[DFT-r2SCAN] tetragonal V3HfCN3 (P4/mmm): theoretical bandgap energy = 0.00 eV
[DFT-HSE06] alpha-WB: volume = 10.3 A^3/atom [observed: volume = 10.27 Å³/atom (diffraction)]
[DFT-r2SCAN] CsNa2TaSe4 (I-42m): volume = 33.4 A^3/atom
[MS1] beta-PbO2 (P42/mnm), shear strain of +3% between the [001] and [110] directions: energy relative to the unstrained structure = 1.659 meV per atom, shear stress component = 1.224 GPa
[DFT-PBEsol] cubic V6NiSi (Pm-3): volume = 12.4 A^3/atom
[DFT-PBEsol] LiS (P63/mmc), +4.5% biaxial strain in the (0001) plane (remark: doubtful): hole effective mass (harmonic mean over directions) = 0.794 m₀
[vdW-DF2] tetragonal Bi2O2Se (I4/mmm), shear strain of +2.25% between the [001] and [100] directions (remark: doubtful: the gap is so narrow that the bands may be inverted): hole effective mass (harmonic mean over directions) = 0.550 m₀ [observed: unstrained Bi2O2Se (I4/mmm): hole mass = 0.3 m_e (single crystal, transverse, ARPES)]
[r²SCAN+SOC] LaSr3Pd (I4mm): formation energy from the elements = -0.21 eV atom⁻¹
[DFT-HSE06] orthorhombic RhAsS (Pmn21): theoretical bandgap energy = 0.83 eV [observed: RhAsS (phase not stated): band gap = 1.2 eV]
[mBEEF] hexagonal CdS (P63mc), P63mc before relaxation: volume = 25.8 A^3/atom [observed: CdS (F-43m): volume = 24.81 Å³/atom (diffraction)]
[DFT-r2SCAN] rhombohedral Y4Zn3In (R-3m), +2% (11-20) biaxial strain: unit-cell parameter c = 25.61 angstrom, theoretical density = 5.683 g/cm³, average distance from each atom to its closest neighbor = 3.090 angstrom, minimum distance from Zn to its nearest neighbors = 3.070 angstrom, longest Zn bond length in the first coordination shell = 3.732 angstrom, out-of-plane strain normal to (11-20) = -1.200 %
[rev-vdW-DF2] monoclinic C6NH6Br3 (P21/m), -2% (001) biaxial strain: theoretical smallest valence-to-conduction band gap at the same k-point = 3.390 eV
[WC] Au2HgGeS4 (Pmn21): theoretical smallest valence-to-conduction band gap at the same k-point = 1.080 eV
[DFT-r2SCAN] orthorhombic FePdNi (Ama2): total magnetic moment per atom = 1.35 μB/atom
[MS-B86bl] rhombohedral ordered Hg0.25Zn0.75S0.25Te0.75 (R3m), +1.5% (0001) biaxial strain: energy relative to the unstrained structure = 2.582 meV per atom, average in-plane stress (tensile positive) = 1.244 GPa
[DFT-PBEsol] orthorhombic Fe2CoNiGe8 (Immm), +0.8% (010) biaxial strain: volume = 16.7 A^3/atom